Computed values

cubic boron phosphide / DFT-PBEsol / lattice parameter along the a axis: 4.521 Å / density: 3.004 g/cm³ / mean nearest-neighbour distance: 1.957 Å / smallest first-neighbour distance of phosphorus: 1.957 Å / longest P–X distance (X = first-shell neighbor): 1.957 Å [experiment: a = 4.538 Å (zinc blende, single crystal, 100 K, single-crystal XRD), density 2.97 g/cm³ (sphalerite, theoretical (X-ray) density)]
titanium (space group P6/mmm) / DFT-PBE / mean atomic volume: 17.2 Å3/atom [experiment: Ti (P63/mmc): volume 17.66 Å³/atom (diffraction)]
AlBNAs (space group R3m), under biaxial strain of -2% in the (0001) plane / DFT-PBEsol / Debye temperature from elastic constants: 679.6 K
wurtzite zinc sulphide / DFT-PBEsol / lattice parameter along the a axis: 3.783 Å / cell length c: 6.211 Å / density: 4.203 g/cm³ / mean nearest-neighbour distance: 2.320 Å / smallest first-neighbour distance of sulfur: 2.320 Å / longest S–X distance (X = first-shell neighbor): 2.324 Å [experiment: a = 3.85, c = 6.29 Å (wurtzite), density 4.09 g/cm³ (wurtzite 2H, X-ray density)]
zinc-blende aluminum phosphide (space group F-43m), under biaxial strain of +2.4% in the (001) plane / PET-MAD-S 1.6 (machine-learned potential) / mean atomic volume: 21.0 Å3/atom
NaSbSe2 (space group R-3m) / DFT-PBEsol / density: 4.952 g/cm³ / mean nearest-neighbour distance: 2.907 Å / lattice parameter along the a axis: 4.090 Å / cell length c: 21.02 Å / average nearest-neighbor distance at the 6-coordinate Sb site: 2.872 Å [experiment: NaSbSe2 (β, NaCl type, high-temperature modification, Fm-3m): density 4.73 g/cm³ (X-ray density)]
In2NP (space group P3m1) / DFT-PBEsol / Debye temperature from elastic constants: 287.1 K
zinc selenide, under biaxial strain of +1.5% in the (001) plane / r2SCAN+D3(BJ) / mean atomic volume: 22.7 Å3/atom [experiment: unstrained ZnSe (F-43m): volume 22.55 Å³/atom (diffraction)]
diamond-cubic Ge (space group Fd-3m), +0.75% biaxial strain in the (001) plane / MACE-MPA-0 (machine-learned potential) / strain energy per atom: 0.948 meV/atom / average in-plane normal stress (+ tensile, − compressive): 0.858 GPa
Cu (space group Fm-3m), -1.5% biaxial strain in the (001) plane / DFT-r2SCAN / mean atomic volume: 11.3 Å3/atom [experiment: unstrained Cu (Fm-3m): volume 11.81 Å³/atom (diffraction)]
fluorite-type LaH2 (space group Fm-3m), +3% biaxial strain in the (001) plane, other dimensions held / DFT-PBEsol / (ρλ)_ab: 17.90 10⁻¹⁶ Ω m² / (ρλ)_c: 16.93 10⁻¹⁶ Ω m² / strain energy per atom: 11.32 meV/atom / average in-plane normal stress (+ tensile, − compressive): 3.933 GPa
β-lithium antimonide, pressure: 4.5 GPa / PBE+D3(BJ) / mean atomic volume: 14.7 Å3/atom [experiment: Li3Sb (Fm-3m) at ambient pressure: volume 17.64 Å³/atom (diffraction)]